Crystal  Space group  Case  Functional  Remark  Magnetization M [μ_B/atom]  experiment
Ti8CoZn3  P4/mmm  -  r2SCAN  -  0.03  -
Fe3Ni2  No. 123  +0.8% [100] uniaxial strain  HSE06  -  2.09  unstrained Fe0.6Ni0.4 (alloy, Fm-3m): saturation moment per atom = 1.673 μB (5 K, SQUID magnetometry)
Al2Co4MoTa  No. 123  biaxially strained by +1.5% in the (001) plane, cell otherwise fixed  PBEsol  -  0.57  -
Pt2Se5TeV  No. 156  -  HISS  -  0.20  -
Cu4FeHf  No. 216  -  BLYP  -  0.29  -
SeTeV  No. 164  -  TASK  -  0.35  -
Nb2VSe4Te2  P3m1  -  LDA  -  0.09  -
ClCs2F5NaV  No. 107  -  r2SCAN  -  0.20  -
Cu6MnSc4Ti  No. 164  -  PBEsol  -  0.08  -
double perovskite MnNiO6Sc2  -  -  HSE06  -  0.50  -
GdS2Tl  No. 166  -  MS-B86bl  -  1.75  -
CoSnO3 (cobalt metastannate)  No. 148  -  HSEsol  -  0.60  -
Ni6Pd2Pt  No. 12  -  WC  -  0.58  -
Co3Pt7  No. 12  -  r2SCAN-L  -  0.80  -
Ba2RuCoO6  Fm-3m  -  PBEsol  -  0.53  -
Cr2PtCu  P4/mmm  -  r2SCAN  -  0.00  -
CoFe2Ni9  No. 123  -  PBEsol  -  1.04  -
CdCsErTe3  No. 63  -  PBEsol  -  0.45  -
Hf2Mn  C2/m  on the lattice of Hf2Mo  r2SCAN  -  1.04  -
CaFe2Si2  No. 139  -2% [001] uniaxial strain  HSE06  -  0.45  -
CoIn2Ni2Pd  No. 65  in the PdNi2AgIn2 lattice  PBEsol  -  0.46  -
Ti3VS3Se5  P3m1  -  GAM  -  0.09  -
CoFeNi2Pt2  No. 187  under 2 GPa pressure  PBEsol  -  1.13  -
CoMnRhSi  No. 216  ε_biax = -1% in the (001) plane  LDA  -  1.23  -
GdP2Y  No. 166  -  r2SCAN  -  1.75  -
FNa2S2V  No. 12  under 16 GPa pressure  TM  -  0.00  -
Al4Cr3V  No. 123  -  WC  -  1.08  -
Fe4Ge2IrPd  No. 115  -  HSE03  doubtful: it relaxed to a cell whose proportions differ from the given one's by over 8%  1.49  -
As3H4MnNS6  No. 146  ε_biax = +2.25% in the (0001) plane  HSE06  -  0.33  -
Co2FeNiPt4  No. 10  ε_biax = +1% in the (100) plane  r2SCAN  -  1.22  -
S4Te2Ti2V  No. 156  -  rev-vdW-DF2  -  0.11  -
Cd2FeHgTe4  No. 25  -  BEEF-vdW  -  0.00  -